DFT results

At the r2SCAN level, W$_3$SiGe$_5$ in #5 shows a volume of 14.8 Å³ per atom.
At the RPA@r²SCAN level, PtAu3 in C2/m shows an E$_{form}$ of 0.02 eV per atom.
At the PET-MAD-S 1.6 (machine-learned potential) level, BeCd$_3$TeS$_3$ in #160 (remark: without LO-TO splitting) shows a highest-frequency Γ mode without LO–TO splitting of 479 cm^-1.
At the TM level, Nb$_3$V$_3$Al$_2$ in #107 (remark: doubtful: the cell isn't fully relaxed) shows a density of electronic states g(E) within roughly 0.4 eV on either side of the Fermi level of 0.808 states/eV per atom and a mixing energy relative to V$_3$Al and Nb$_3$Al in the P4/mmm structure of 44.88 meV per atom.
At the r2SCAN level, strontium zirconium trioxide in #62 ((001) biaxial strain, ε = -1%) shows a theoretical minimum vertical band gap of 4.324 eV.
At the BEEF-vdW level, TiAu$_4$ in #87 shows an E$_{form}$ of -0.23 eV per atom.
At the HSE06 level, CaPd$_2$PSi in #107 (remark: doubtful: it includes the strain energy of another functional's geometry) shows an E$_{form}$ of -0.96 eV per atom.
According to PBEsol, NbCoSi in #216 (+1.5% uniaxial strain parallel to [111]) has a lowest Γ-point phonon frequency excluding acoustic modes (imaginary reported as negative) of 282.9 cm^-1.
According to PBEsol+SOC, NaScOsH$_6$ in #216 (8 GPa) has a theoretical minimum vertical band gap of 2.815 eV.
According to r²SCAN0, HfZr$_4$Se$_{10}$ in #164 has a theoretical minimum vertical band gap of 2.704 eV.
As measured, GeS2 (P21/c) has a formation enthalpy of -125 kJ/mol, or -0.431 eV per atom (at 298 K, by fluorine bomb calorimetry). At the r2SCAN level, germanium disulphide in #43 shows an E$_{form}$ of -0.43 eV per atom.
According to PBEsol, Ca$_2$La$_4$Pb$_2$ON in #139 (with the lattice vectors of Ca$_2$La$_4$Sn$_2$ON) has a density of electronic states g(E) within roughly 0.2 eV on either side of the Fermi level of 0.648 states/eV per atom.